Rb2MgBr2Cl2 (I4/mmm) (on the lattice of Cs2MgBr2Cl2) was studied in HSE06 (remark: doubtful), where its directional harmonic mean hole mass ⟨1/m$_{h}$*⟩⁻¹ equals 2.443 m0.
Mn2Ge (P-62m) was studied in PBEsol, where its a-axis length equals 6.435 Å, its lattice parameter c equals 3.327 Å, its ρ equals 7.619 g/cm3 and its average nearest-neighbor distance equals 2.445 Å.
Within rVV10, C2H4N4 (P21/c) (at 1.5 GPa) is found to have a cell volume per atom of 9.6 Å³ per atom. In experiments on C2H4N4 (P21/c) at ambient pressure, the volume is 10.72 Å³/atom (200 K, diffraction).
Within PBEsol, Ca1 Co4 O4 Sr1 (I422, No. 97) is found to have a net magnetization of 0.41 μB/atom.
Be1 Cd1 Hg1 Se3 (Cm, No. 8) was studied in HSE06, where its calculated E$_{g}$ equals 1.51 eV.
BaCuAs (I41md) was studied in PBEsol, where its ΔE$_{f}$ equals -0.74 eV/atom.
Within r2SCAN+D4, As1 Bi1 Te3 (R3m, No. 160) is found to have a ΔE$_{f}$ of -0.11 eV/atom.
Within LDA, PdNiF6 (R-3) (spins up-down-up-down) is found to have a net magnetization of 0.00 μB/atom. As measured, PdNiF6 (LiSbF6 type, R-3) has a saturation moment per atom of 0.177 μB (4.2 K, magnetization vs 1/H).
Within HSE06+D3, C1 O1 Te1 (R3m, No. 160) (pressurized to 1 GPa) is found to have a relative volume change of -14.60 %.
RhCo3Ni2Ga6 (I4/mmm) (-1.5% biaxial strain in the (110) plane) was studied in r2SCAN, where its out-of-plane strain normal to (110) equals 2.093 %.
Within rev-vdW-DF2, Hf1 S3 Se5 Sn3 (P3m1, No. 156) ((0001) biaxial strain, ε = -1%) is found to have a cell volume per atom of 24.5 Å³ per atom.
Within TASK, Hg1 S2 Te1 Zn2 (Cm, No. 8) is found to have a calculated direct band gap of 1.628 eV.